Calculated properties

Formula  Symmetry  Case  Theory  Remark  Result  experiment
anatase TiO2  I41/amd  -3% biaxial strain in the (110) plane, other dimensions held  RPBE  without LO-TO splitting  highest-frequency Γ mode without LO–TO splitting 645 1/cm  unstrained TiO2 (anatase, I41/amd): highest zone-centre phonon = 639 cm⁻¹ (powder, Raman)
ordered Ge0.3125Si0.6875  Pm  +2% biaxial strain in (010), no Poisson relaxation  r²SCAN0  -  theoretical electronic band gap 1.53 eV  -
MnReS4  P2/m  -  RPBE  doubtful: it includes the strain energy of another functional's geometry  E_form -0.25 eV/atom  -
CaHoPd2  Fm-3m  +3% biaxial strain in (001), no Poisson relaxation  GGA-PBEsol  not the ground state; doubtful  Fermi-level density of states 2.452 states/eV per atom  -
ordered Hf0.5Zr0.5O2  Pc  +1% biaxial strain parallel to (010)  GW (G0W0@PBE)  -  theoretical electronic band gap 5.40 eV  -
VNbO4  Cmmm  -  PBEsol+U  doubtful: the cell isn't fully relaxed  average volume per atom 11.1 A^3/atom  -
TiNbCN  P4/mmm  -  WC  doubtful: it includes the strain energy of another functional's geometry  E_form -1.23 eV/atom  -
NiPtAg2Co4  P4/mmm  -  vdW-DF  doubtful: it includes the strain energy of another functional's geometry  E_form 0.42 eV/atom  -
ordered Cd0.5Zn0.5Te  P-4m2  -  PBEsol+D3(BJ)  -  average electron effective mass 0.08 m_e  -
NaFe2O3  P-3m1  -  GGA-PBEsol  not the ground state  net magnetic moment μ 1.50 μ_B/atom  -
CuZnO2  P4mm  -  r²SCAN+rVV10  -  average volume per atom 11.4 A^3/atom  -
ZrSnS2Se2  P3m1  -  B3LYP  -  theoretical minimum direct band gap 2.438 eV  -
Cs2Tl2Br3Cl3  Fmm2  +0.8% axial strain in the [010] direction  r²SCAN  -  average volume per atom 37.5 A^3/atom  -
GeSiO4  Cmmm  +3% uniaxial strain along [010]  HSE06  -  theoretical electronic band gap 4.41 eV  -
Mg2CdZnO4  Pm  +2% biaxial strain in the (001) plane  r²SCAN  -  theoretical minimum direct band gap 1.673 eV  -
LaPdFeGe2  F222  -2.4% biaxial strain parallel to (001)  PET-OMat-S (machine-learned potential)  -  average volume per atom 18.6 A^3/atom  -
alpha-Zn3P2  P42/nmc  -  GGA-PBE  -  average electron effective mass 0.14 m_e  -
Ba2FeSnO6  P4/mmm  -0.75% axial strain in the [001] direction  GGA-PBEsol  -  average volume per atom 13.1 A^3/atom  -
Hf2SnSiO8  I-4m2  +3% biaxial strain parallel to (100)  r²SCAN  without LO-TO splitting  highest-frequency Γ mode without LO–TO splitting 903 1/cm  -
Ga2AlN3  P6_3mc  -  r²SCAN  -  orientationally averaged electronic relative permittivity ε_r,∞ 5.066; long-wavelength refractive index n_∞ averaged over polarisation directions 2.251; birefringence n_∥ − n_⊥ relative to the optic axis 0.031  -
ordered Si0.5Sn0.5  Imm2  -  SevenNet-0 (machine-learned potential)  -  Voigt–Reuss–Hill shear modulus 16.82 GPa; Young's modulus (Voigt–Reuss–Hill average) 45.76 GPa; Poisson's ratio (Voigt–Reuss–Hill average) 0.360; empirical-model Hv 2.541 GPa; longitudinal acoustic velocity (polycrystalline average) 4.149 km/s; S-wave velocity of the polycrystalline material 1.941 km/s  -
C15 ScAl2  Fd-3m  under 6 GPa  r²SCAN  -  theoretical electronic band gap 0.00 eV  ScAl2 (C15 (Cu2Mg type), Fd-3m) at ambient pressure: band gap = 0 eV (a metal, no gap)
Mo2N  R-3m  -  r²SCAN+D3(BJ)  -  density of states N(E) averaged over approximately E_F ± 0.2 eV 0.536 states/eV per atom; average v_F 4.116 10⁵ m/s  -
NiSi2  Fm-3m  +1.5% axial strain in the [001] direction  LDA  -  average volume per atom 12.7 A^3/atom  unstrained NiSi2 (Fm-3m): volume = 13.17 Å³/atom (diffraction)